Calculated properties

Mg<sub>4</sub>Pd<sub>5</sub>Sb<sub>4</sub> [R3m] was studied in DFT (r2SCAN), where its incompressibility equals 96 GPa.
Within DFT (r2SCAN), Ti<sub>6</sub>Si<sub>2</sub>B [P-62m] is found to have an incompressibility of 158 GPa.
Within r2SCAN+rVV10, Sr4SnTe5 [I4] is found to have an incompressibility of 36 GPa.
Ca(N<sub>3</sub>)<sub>2</sub>·2H<sub>2</sub>O [P2<sub>1</sub>/c] was studied in r2SCAN+rVV10, where its incompressibility equals 45 GPa.
Within r2SCAN+rVV10, InGa2Sb3 [Cc] is found to have an incompressibility of 52 GPa.
Sc<sub>4</sub>Cu<sub>3</sub>Ga [R-3m] was studied in DFT (r2SCAN), where its incompressibility equals 94 GPa.
Within r2SCAN+rVV10, BaCuAs [P6<sub>3</sub>/mmc] is found to have an incompressibility of 60 GPa.
C12H24N2O2 [P21/c] was studied in r2SCAN+rVV10, where its incompressibility equals 15 GPa.
Fe3Pt [R-3m] was studied in DFT (r2SCAN), where its incompressibility equals 198 GPa.
Within DFT (r2SCAN), LaAuGa<sub>2</sub> [Cmcm] is found to have an incompressibility of 88 GPa.
Sc<sub>4</sub>C<sub>3</sub> [I-43d] was studied in DFT (r2SCAN), where its incompressibility equals 118 GPa. Experimentally, it has a bulk modulus of 157 GPa.
Within DFT (r2SCAN), NiZn<sub>2</sub> [Cmcm] is found to have an incompressibility of 144 GPa.
Within DFT (r2SCAN), PtCuAgAu [P4mm] is found to have an incompressibility of 163 GPa.
Within r2SCAN+U, Ca<sub>2</sub>CrF<sub>6</sub> [P2<sub>1</sub>/c] is found to have an incompressibility of 39 GPa.
Within r2SCAN+rVV10, Ba<sub>6</sub>PtS<sub>5</sub> [C2/m] is found to have an incompressibility of 46 GPa.
zinc orthotellurate (Zn<sub>3</sub>TeO<sub>6</sub>) [R3] was studied in DFT (r2SCAN), where its incompressibility equals 170 GPa.
Within DFT (r2SCAN), ScAgAu<sub>2</sub>Ga<sub>2</sub> [P-3m1] is found to have an incompressibility of 105 GPa.
Within DFT (r2SCAN), La<sub>2</sub>Ni<sub>3</sub>Si [Fmmm] is found to have an incompressibility of 93 GPa.
Mo3Cr3C [Fd-3m] was studied in DFT (r2SCAN), where its incompressibility equals 217 GPa.
Within DFT (r2SCAN), β-Ti<sub>3</sub>Au is found to have an incompressibility of 147 GPa.
Within DFT (r2SCAN), PdCu<sub>4</sub>Al<sub>5</sub> [P4/mmm] is found to have an incompressibility of 139 GPa.
Within DFT (r2SCAN), LaRh<sub>2</sub>AsP [P4/nmm] is found to have an incompressibility of 151 GPa.
BaMgSbH [P3m1] was studied in r2SCAN+rVV10, where its incompressibility equals 37 GPa.
AgZn<sub>2</sub>InTe<sub>4</sub> [I-42m] was studied in r2SCAN+rVV10, where its incompressibility equals 48 GPa.
Within r2SCAN+rVV10, La4GeP2Se [P2/m] is found to have an incompressibility of 72 GPa.
Y3Zn4Sn2 [C2/m] was studied in DFT (r2SCAN), where its incompressibility equals 72 GPa.
SrCo<sub>3</sub>(CO<sub>3</sub>)<sub>4</sub> [R3] was studied in r2SCAN+U, where its incompressibility equals 113 GPa.
Within r2SCAN+rVV10, Mn2VSe6 [C2/m] is found to have an incompressibility of 36 GPa.
Dy<sub>3</sub>InS<sub>6</sub> [Pnnm] was studied in DFT (r2SCAN), where its incompressibility equals 88 GPa.
CaPtCuAl<sub>5</sub> [Imm2] was studied in DFT (r2SCAN), where its incompressibility equals 93 GPa.
NiRuSi<sub>2</sub> [P2<sub>1</sub>] was studied in DFT (r2SCAN), where its incompressibility equals 230 GPa.
Within DFT (r2SCAN), Pd<sub>5</sub>In [Cmmm] is found to have an incompressibility of 169 GPa.